1. zinc-blende HgSe (F-43m), -2.4% biaxial strain in the (111) plane: PET-MAD-S 1.6 (machine-learned potential) mean atomic volume 29 Å3/atom [expt.: unstrained HgSe (F-43m): volume = 27.98 Å³/atom (diffraction)]
2. LaN$_{3}$O$_{6}$ (R3m), biaxial ε$_{∥}$ = -3.6%, (0001) plane: DFT (PBEsol) mean atomic volume 13 Å3/atom
3. Fe$_{3}$CoPt$_{3}$Ni$_{5}$ (Pmm2), biaxial ε$_{∥}$ = -2.25%, (001) plane: SevenNet-l3i5 (machine-learned potential) E$_{strained}$ − E$_{unstrained}$ 9.843 meV atom⁻¹, average in-plane normal stress (+ tensile, − compressive) -5.943 GPa
4. GaAlN$_{2}$ (P3m1), -1% uniaxial deformation along [0001]: PBE+D3(BJ) electron band mass 0.25 m_e
5. MoSe2, sheet, +2.4% uniaxial strain in its plane, at right angles to a shortest lattice vector, other dimensions held: GFN1-xTB (tight binding) calculated bandgap 1.1 eV
6. GaAl$_{2}$P$_{3}$ (I-4m2), biaxial ε$_{∥}$ = +1%, (100) plane: MACE-MPA-0 (machine-learned potential) E$_{strained}$ − E$_{unstrained}$ 2.276 meV atom⁻¹, average in-plane normal stress (+ tensile, − compressive) 1.747 GPa
7. Ca2MgMn3 (Ama2): DFT (PBE) total magnetic moment per atom 0.0 Bohr magnetons per atom
8. ZnMnTe$_{2}$ (Pmmm): LAK (remark: doubtful: it includes the strain energy of another functional's geometry) enthalpy of formation -0.2 eV per atom